DFT results

Crystal	Symmetry	System	Theory	Remark	Result	lab value
MgC2	P42/mnm	Ru substituting for Mg, 25% Ru	DFT-r2SCAN	doubtful: the moment doesn't fit the electron count, so bands are partly filled on this k-mesh	net μ_spin per cell 1.2 μB; maximum atom-resolved spin moment 0.948 μB	-
W-Ni-Cu compound WNi2Cu	P4/mmm, #123	-	DFT-HSE06	-	computed energy gap 0.00 eV	-
Zr-Ni-Au compound Zr2Ni2Au	P4/mbm, #127	titanium incorporated on the zirconium sublattice (Ti_Zr), 1 in 12	r2SCAN+SOC	-	mean density of states in a window of roughly ±0.4 eV centred on E_F 0.662 states/eV per atom	-
alpha-GaBr2(001)	-	15.0 Å film	WC	-	ionization energy 6.46 eV	-
Co-Pt-Ni-Al compound Co2PtNi2Al5	-	(101)-oriented slab, about 8 Å thick (on the ordered crystal's own axes), with Cu for the outermost Al	DFT-r2SCAN	doubtful	work function φ 4.33 eV	-
cobalt nickel oxide (Co3Ni2O8)	C2/m, #12	(100) face, 8.9 Å film	DFT-PBEsol	-	magnetic moment 0.08 μ_B/atom	-
Cd3ZnS2Se2	Amm2	(010) surface, 5.3 Å film	DFT (LDA)	-	computed energy gap 1.20 eV	-
post-perovskite MgGeO3	Cmcm, #63	copper incorporated on the germanium sublattice (Cu_Ge), 1 in 6	optPBE-vdW	-	computed largest energy gap near the Fermi level 1.833 eV; computed highest occupied to lowest unoccupied eigenvalue gap 0.000 eV	undoped MgGeO3 (Pbca): optical gap 5.68 eV (polycrystal, 295 K, diffuse reflectance)
Cu2SnSSe2	Cmc21	(110) surface, 11.8 Å film	DFT-HSE06	-	computed energy gap 0.97 eV	-
Nb3Pd	Cmmm	(010) surface, 6.6 Å film	HSE12s	-	work function φ 4.45 eV	-
Zr6RuTe2	P31m	-	MS-PBEl	-	mean density of states in a window of roughly ±0.4 eV centred on E_F 0.776 states/eV per atom	-
Co-Ni-Cu compound Co3Ni3Cu	P63/m, #176	(10-10) face, 11.3 Å film	r2SCAN+rVV10	-	computed energy gap 0.00 eV	-
barium niobium nitride (Ba2NbN3)	C2/c, #15	-	HSE12s	-	computed minimum direct band gap 3.002 eV	-
tungsten boride (W2B)	I4/mcm, #140	zirconium incorporated on the tungsten sublattice (Zr_W), 1 in 16	DFT-r2SCAN	-	mean density of states in a window of roughly ±0.4 eV centred on E_F 0.477 states/eV per atom	-
Cd2Hg2S3Te	Pm	neutral Hg-on-Te antisite, 32-atom cell, from the pure elements	DFT-PBEsol	-	ΔE_f 1.07 eV	-
Mn-Fe-Co compound Mn2Fe4Co	R3m, #160	(11-20) face, 4.9 Å film	DFT-r2SCAN	-	average nearest-neighbor distance ⟨d_NN⟩ 2.465 Å; film thickness measured between the outermost atomic centers 4.298 Å; shortest interatomic distance d_min 2.353 Å	-